Simulation summary

crystal, space group, case, method, result, observed
AuKRbAs, P2_1/m, -, rev-vdW-DF2, average electron effective mass 0.31 m_e, -
α-cristobalite gallium phosphate, -, -, r2SCAN, unit-cell parameter a 6.961 Å; cell length b 6.989 Å; unit-cell parameter c 6.886 Å; crystallographic density Dx 3.266 g cm⁻³; mean nearest-neighbor separation 1.582 Å; mean separation ⟨d⟩ between gallium and its 4 closest neighbors 1.822 Å, "a = 6.967, b = 6.967, c = 6.866 Å (diffraction, on the paper's own axes), density 3.26 g/cm³ (orthorhombic (pseudotetragonal), metastable modification, X-ray density)"
SrPtGe3, I4mm, +2.4% uniaxial strain along [001], HSE06, computed E_gap 0.00 eV, "unstrained SrPtGe3 (BaNiSn3 type, I4mm): band gap 0 eV (a metal, no gap)"
Hf4CN3, Pmmm, -, HISS, DOS near EF (about ±0.2 eV) 0.227 states/eV per atom, -
Al3Ga3TeSe2S3, P31m, +2% biaxial (0001) strain at constant perpendicular cell length, HSE06+D3(BJ), computed minimum direct energy gap 2.044 eV; strain-induced change in total energy 7.698 meV/atom; average of the two in-plane principal stresses (tension taken as positive) 2.549 GPa, -
Zr2Ru3Si, P-3m1, -, r2SCAN, crystallographic density Dx 9.071 g cm⁻³; mean nearest-neighbor separation 2.680 Å; unit-cell parameter a 4.448 Å; unit-cell parameter c 5.489 Å; mean separation ⟨d⟩ between silicon and its 8 closest neighbors 2.730 Å; mean separation ⟨d⟩ between zirconium and its 8 closest neighbors 2.732 Å, -
CdGaBiSe, R3m, -, TASK, DOS near EF (about ±0.2 eV) 0.013 states/eV per atom, -
SiH3I, Pmn21, at 4.5 GPa, CHGNet 0.3.0+D3(BJ) (machine-learned potential), minimum optical phonon frequency ω_min at the Γ point (imaginary modes negative) 57.53 cm⁻¹, -